DFT results

BaMg2Pb2 (space group #129); SevenNet-0 (machine-learned potential); atomic volume: 31.3 Å^3/atom [expt.: volume 30.27 Å³/atom (diffraction)]
trigonal tellurium(0001) surface, 15.9 Å film; GGA-PBEsol; calculated E_g: 0.00 eV [expt.: bulk Te (hexagonal, P3121): band gap 0.33 eV]
B1 yttrium bismuthide, neutral interstitial H atom (H_i), 32-atom cell; r²SCAN+SOC; DOS within ~0.4 eV of E_F: 0.166 states/eV per atom
ordered In0.25Ga0.75N (space group #215), Zn substituting for In (Zn_In), 1 in 4; GGA-PBEsol; calculated largest eigenvalue gap in the neighborhood of the Fermi level: 0.990 eV; calculated energy separation between the highest filled and lowest empty states: 0.000 eV [expt.: In0.25Ga0.75N (alloy, P63mc): band gap 2.55 eV (film, 105 nm, 295 K, optical transmission)]
SrZrO3 (space group Pnma); rigid-ion Morse (force field); atomic volume: 14.0 Å^3/atom [expt.: volume 13.79 Å³/atom (diffraction)]
CuNi3, slab model of the (111) surface, about 8 Å thick, with Pt for the outermost Cu; r²SCAN (remark: doubtful); work function φ: 5.14 eV
SnSSe (space group #156), freestanding sheet, 3 layers; PBE+D3(BJ); calculated direct band gap: 1.091 eV
Zr2AlC MAX phase (space group #194), neutral Al vacancy (V_Al), 32-atom cell; r²SCAN; average displacement of first-nearest-neighbor atoms away from the defect site: -0.003 angstrom; maximum change in position of a host atom: 0.188 angstrom
Ba2TiSnO6 (space group #225); r²SCAN (remark: doubtful); directionally averaged hole effective mass (harmonic mean): 1.087 m_e
In6Ga2Se3S5, sheet; LDA (remark: doubtful: it includes the strain energy of another functional's geometry); alloy formation energy referenced to the corresponding In3GaSe4 and In3GaS4 sheets: -1.670 meV per atom
SnGe2N4 (space group P21/m); GGA-PBE; lowest optical phonon frequency at Γ (imaginary shown as negative): 75.99 1/cm
copper germanium telluride(100) surface (space group #44), 8.5 Å film; GGA-PBEsol; surface energy σ: 0.38 J/m²
BiSbTe3 (space group C2/m), sheet, 1 layer; r²SCAN+D3(BJ) (remark: doubtful: it includes the strain energy of another functional's geometry); formation energy from the elements: -0.14 eV/atom
phenacite-type germanium(IV) nitride(0001) surface, 7.7 Å film; GGA-PBE; VBM depth below vacuum: 5.92 eV
delafossite LaCuO2 (space group #166), Mg substituting for Cu (Mg_Cu), 1 in 8; GGA-PBEsol; a: 3.813 angstrom; lattice constant c: 16.96 angstrom; ⟨d⟩ from the doped site to its 2 NNs: 1.878 angstrom; change in cell volume per atom: 0.625 %
matlockite-type SrFBr (space group #129); HSE06@PBE; calculated E_g: 6.41 eV
2H-tantalum(IV) sulfide, freestanding sheet, 4 layers; PBE+D3(BJ); avg. NN distance r_NN: 2.467 angstrom; separation of the outermost nuclei along the surface normal: 20.76 angstrom; mean layer spacing: 5.873 angstrom
AgCu3O2 (space group R-3m); MACE-MPA-0 (machine-learned potential); atomic volume: 14.5 Å^3/atom
ScAg2(100) surface (space group #139), 5.4 Å film; GGA-PBE; work function φ: 3.76 eV
In3GaP2As2 (space group P1), Pb substituting for In (site 2 of 3), 1 in 12; PET-OMAD-S (machine-learned potential); substitution energy E_sub: 1.10 eV
In3PAsSb (space group #156); PBE+D3(BJ) (remark: doubtful: it includes the strain energy of another functional's geometry); formation energy from the elements: -0.10 eV/atom
2H-WS2 (space group P63/mmc), sheet, 5 layers; rev-vdW-DF2; conduction band minimum below the vacuum level: 4.28 eV [expt.: WS2 (R3m): electron affinity 3.62 eV (film, 1 layer, inverse photoemission with UPS)]
MgLiSn(110) surface (space group #216), 6.7 Å film; AM05; work function φ: 3.39 eV
ordered Sn0.5Ge0.5Se (space group #11), freestanding sheet, 1 layer; rev-vdW-DF2; directionally averaged hole effective mass (harmonic mean): 0.200 m_e